| crystal | symmetry | case | functional | remark | result | expt. |
|---|---|---|---|---|---|---|
| HgPbSe₂ | P6̄m2, no. 187 | - | PBE | doubtful | N(E) within ~0.2 eV of EF 0.166 states/eV per atom | - |
| D022 Al₃Ti | - | at 1.5 gigapascals | r2SCAN | - | N(E) within ~0.2 eV of EF 0.395 states/eV per atom; mean carrier speed at the Fermi energy 5.072 10⁵ m/s | - |
| Zn₂AgCo | P4/mmm, no. 123 | (001) in-plane biaxial strain of +1% | r2SCAN | doubtful | N(E) within ~0.2 eV of EF 0.423 states/eV per atom | - |
| PdPt₄ | R3̄m, no. 166 | (0001) in-plane biaxial strain of +0.8% | SCAN | - | N(E) within ~0.2 eV of EF 1.732 states/eV per atom | - |
| B1 LaTe | - | +1.5% (110) biaxial strain, out-of-plane dimension fixed | PBE | - | N(E) within ~0.2 eV of EF 0.768 states/eV per atom; mean carrier speed at the Fermi energy 5.827 10⁵ m/s | - |
| NiSi2 | Fm-3m | - | rSCAN | - | N(E) within ~0.2 eV of EF 0.273 states/eV per atom; mean carrier speed at the Fermi energy 6.789 10⁵ m/s | - |
| PtLa | Cmcm, no. 63 | in the unit cell of LaAu | PBEsol | - | N(E) within ~0.2 eV of EF 0.752 states/eV per atom; mean carrier speed at the Fermi energy 5.319 10⁵ m/s; isotropically averaged Drude plasma energy 5.005 eV; mean ρ0 × λ over crystal directions 12.04 10⁻¹⁶ Ω m² | - |
| GeSe | F4̄3m, no. 216 | - | rev-vdW-DF2 | - | N(E) within ~0.2 eV of EF 0.199 states/eV per atom; mean carrier speed at the Fermi energy 3.660 10⁵ m/s; relative energy (rocksalt phase = 0) 301.4 meV/atom | - |
| VWN2 | Imm2 | - | PBEsol | - | N(E) within ~0.2 eV of EF 0.496 states/eV per atom; mean carrier speed at the Fermi energy 4.071 10⁵ m/s | - |
| ScNa₃As₂ | Cmmm, no. 65 | at 2 gigapascals | PBE | - | N(E) within ~0.2 eV of EF 0.324 states/eV per atom | - |
| fcc Cu | - | +2.4% uniaxial deformation along [111] | PBEsol | - | N(E) within ~0.2 eV of EF 0.299 states/eV per atom; mean carrier speed at the Fermi energy 10.84 10⁵ m/s; strain energy per atom 3.195 meV/atom | - |
| MoSiC₂ | P4̄m2, no. 115 | - | RPBE | - | N(E) within ~0.2 eV of EF 0.703 states/eV per atom; mean carrier speed at the Fermi energy 3.757 10⁵ m/s | - |
| NbPI | P6̄m2, no. 187 | (0001) in-plane biaxial strain of +1% | r2SCAN+rVV10 | - | N(E) within ~0.2 eV of EF 0.972 states/eV per atom | - |
| D03 Fe₃Si | - | - | PBE | - | N(E) within ~0.2 eV of EF 0.750 states/eV per atom; mean carrier speed at the Fermi energy 2.633 10⁵ m/s; spin polarization around the Fermi energy -12.84 %; Voigt–Reuss–Hill shear modulus 95.35 GPa; Young's modulus E in the Hill approximation 249.2 GPa; elastic stiffness c11 284.0 GPa | shear modulus = 88 GPa (experimental value quoted from Rausch and Kayser), Young's modulus = 203.07 GPa, C11 = 234.09 GPa (DO3) |
| CSi₃ | P3m1, no. 156 | - | LDA | - | N(E) within ~0.2 eV of EF 0.236 states/eV per atom; mean carrier speed at the Fermi energy 5.510 10⁵ m/s | - |
| MgCaLi₄Si₂ | R3m, no. 160 | (0001) in-plane biaxial strain of -2% | PBEsol | - | N(E) within ~0.2 eV of EF 0.215 states/eV per atom; strain energy per atom 3.474 meV/atom; average of the two in-plane principal stresses (tension taken as positive) -1.496 GPa | - |
| L10 CoNi | P4/mmm | - | PBEsol | - | N(E) within ~0.2 eV of EF 1.118 states/eV per atom; mean carrier speed at the Fermi energy 3.314 10⁵ m/s; spin polarization around the Fermi energy -73.02 %; highest spin magnetic moment among all atomic sites 1.671 μB; total energy with respect to the P2/m structure 2.64 meV/atom | CoNi (alloy, Fm-3m): ordered moment = 1.8 μB (for Co, neutron diffuse scattering) |
| Pd₃Fe₂Mn | P4/mmm, no. 123 | sheared by +3% between the [001] and [100] axes | PBE | - | N(E) within ~0.2 eV of EF 0.724 states/eV per atom; spin polarization around the Fermi energy -61.55 %; highest spin magnetic moment among all atomic sites 3.798 μB; strain energy per atom 3.526 meV/atom; shear stress σs 2.651 GPa | - |
| Cu6Ir3Pt | P-6m2 | - | AM05 | - | N(E) within ~0.2 eV of EF 0.940 states/eV per atom | - |
| BiPbZn₂ | Pm, no. 6 | - | LAK | - | N(E) within ~0.2 eV of EF 0.370 states/eV per atom; mean carrier speed at the Fermi energy 9.991 10⁵ m/s | - |
| FeCo | Cmmm, no. 65 | - | PBE | - | N(E) within ~0.2 eV of EF 0.754 states/eV per atom; mean carrier speed at the Fermi energy 4.106 10⁵ m/s; spin polarization around the Fermi energy -59.90 %; highest spin magnetic moment among all atomic sites 2.669 μB | FeCo (Pm-3m): ordered moment = 2.9 μB (for Fe) |
| BaCaCu2Se4 | P4/mmm | on the lattice of SrCaCu2Se4 | PBEsol | - | N(E) within ~0.2 eV of EF 0.333 states/eV per atom | - |
| Cd₄S₂SeTe | P4mm, no. 99 | - | LDA | doubtful: it relaxed to a cell whose proportions differ from the given one's by over 8% | N(E) within ~0.2 eV of EF 0.134 states/eV per atom | - |
| SnRu₂PbO₆ | P4/mmm, no. 123 | at 4 gigapascals | PBEsol | - | N(E) within ~0.2 eV of EF 0.972 states/eV per atom | - |
| Fe₂CrSi | Fm3̄m, no. 225 | - | PBEsol | - | N(E) within ~0.2 eV of EF 1.437 states/eV per atom; mean carrier speed at the Fermi energy 1.058 10⁵ m/s; spin polarization around the Fermi energy 97.66 %; highest spin magnetic moment among all atomic sites 1.371 μB; isotropically averaged Drude plasma energy 2.062 eV; mean ρ0 × λ over crystal directions 15.05 10⁻¹⁶ Ω m² | - |
| TiHfGe₂ | P2₁/m, no. 11 | - | PBE+SOC | doubtful | N(E) within ~0.2 eV of EF 0.256 states/eV per atom | - |
| AgNb | Pm3̄m, no. 221 | - | r2SCAN | - | N(E) within ~0.2 eV of EF 0.717 states/eV per atom; mean carrier speed at the Fermi energy 3.521 10⁵ m/s; total energy with respect to the Pmma structure 274.6 meV/atom | - |
| AlW | Cmmm | - | WC | - | N(E) within ~0.2 eV of EF 0.469 states/eV per atom; mean carrier speed at the Fermi energy 7.254 10⁵ m/s | - |
| Ta | Im3̄m, no. 229 | (001) in-plane biaxial strain of -2% | r2SCAN | - | N(E) within ~0.2 eV of EF 1.268 states/eV per atom; mean carrier speed at the Fermi energy 6.119 10⁵ m/s | - |
| ZrHfSe₄ | - | ultrathin sheet, in the unit cell of HfZrS₄ | LDA | - | N(E) within ~0.2 eV of EF 0.139 states/eV per atom | - |
| NbHfSrBaO₆ | Pmmm, no. 47 | - | LDA | - | N(E) within ~0.2 eV of EF 0.269 states/eV per atom | - |
| face-centered cubic Ba | - | - | PBE | - | N(E) within ~0.2 eV of EF 1.245 states/eV per atom; elastic stiffness c11 8.14 GPa; elastic stiffness c12 17.13 GPa; elastic stiffness c44 12.04 GPa | - |